DFT results

PET-OMAD-S+D3(BJ) (machine-learned potential) predicts that LiNbO3-type ZnTiO3 (R3c, #161) ([0001] axis strained uniaxially by -3%) has a volume per atom of 9.9 Å³ per atom.

DFT-PBEsol gives AgCuCdSiTe4 (I-4, #82) a volume per atom of 28.8 Å³ per atom.

MACE-MPA-0 (machine-learned potential) gives RbAlO2 (I-42d) a volume per atom of 16.1 Å³ per atom. In experiments on RbAlO2 (Fd-3m), the volume is 15.47 Å³/atom (diffraction).

EAM (force field) gives TaPt (Cmcm) (-1.5% biaxial strain in the (010) plane) a volume per atom of 16.8 Å³ per atom.

optPBE-vdW predicts that TiSn3S3Se5 (P3m1, #156) has a volume per atom of 25.4 Å³ per atom.

DFT-HSE06 predicts that Pb6Se3S2 (C2/m, #12) has a volume per atom of 29.5 Å³ per atom.

DFT-HSE06 gives Hf4SnC2Se (P-6m2, #187) a volume per atom of 16.6 Å³ per atom.

LAK predicts that FrCdCl3 (Pm-3m, #221) has a volume per atom of 30.2 Å³ per atom.

DFT-HSE06 predicts that La5YAu4Li2 (I4mm, #107) has a volume per atom of 27.6 Å³ per atom.

DFT-HSE06 gives A15 Nb3Sn (Pm-3n, #223) ([111] axis strained uniaxially by +2%) a volume per atom of 18.5 Å³ per atom. When unstrained Nb3Sn (Pm-3n) is measured, the volume is 18.49 Å³/atom (diffraction).

SevenNet-0 (machine-learned potential) gives MgCoGa (I4mm) (remark: doubtful: it relaxed to a cell whose proportions differ from the given one's by over 8%) a volume per atom of 14.8 Å³ per atom.

PET-OMAD-S (machine-learned potential) predicts that ordered Cu2ZnSiSe0.5S3.5 (Pm, #6) has a volume per atom of 17.9 Å³ per atom.

DFT-PBEsol gives ZrTaMo2Ge2 (P4mm, #99) a volume per atom of 16.5 Å³ per atom.

DFT-PBEsol predicts that Ta2RhPd (P4/mmm, #123) has a volume per atom of 15.6 Å³ per atom.

PET-MAD-S 1.6 (machine-learned potential) gives B4 MgS a volume per atom of 22.7 Å³ per atom. Experimentally, MgS (Fm-3m) has a volume of 17.61 Å³/atom (diffraction).

DFT-PBEsol predicts that VSi3C4 (Cm) has a volume per atom of 10.7 Å³ per atom.